| crystal | space group | measured | method | calculated band gap [eV] |
|---|---|---|---|---|
| ZnC2H5Cl | Pmn21, #31 | - | HSE | 4.85 |
| TaYPb2O6 | Fm-3m, #225 | - | HSE | 3.39 |
| InCsSiS4 | P4/nbm, #125 | - | HSE | 4.05 |
| TaBO4 | I41/amd | - | GW (G0W0@r2SCAN) | 5.62 |
| Sr2GeO4 (strontium orthogermanate) | Fddd, #70 | - | HSE | 5.23 |
| SrPbI4 | Pmc21 | - | HSE | 3.25 |
| delafossite CuTaN2 | R-3m | optical gap 1.5 eV (powder, diffuse reflectance) | HSE | 1.53 |
| IrNaS2 | R3m, #160 | - | HSE | 2.01 |
| PdGeS | Pca21, #29 | - | HSE | 0.47 |
| cubic antiperovskite BiSr3N | - | band gap 0.89 eV (powder, diffuse reflectance) | HSE | 0.94 |
| ScTeCl | Cmcm, #63 | - | HSE | 1.00 |
| Ruddlesden-Popper Sr2TiO4 | I4/mmm | band gap 3.52 eV (powder, 295 K, diffuse reflectance) | r²SCAN | 2.43 |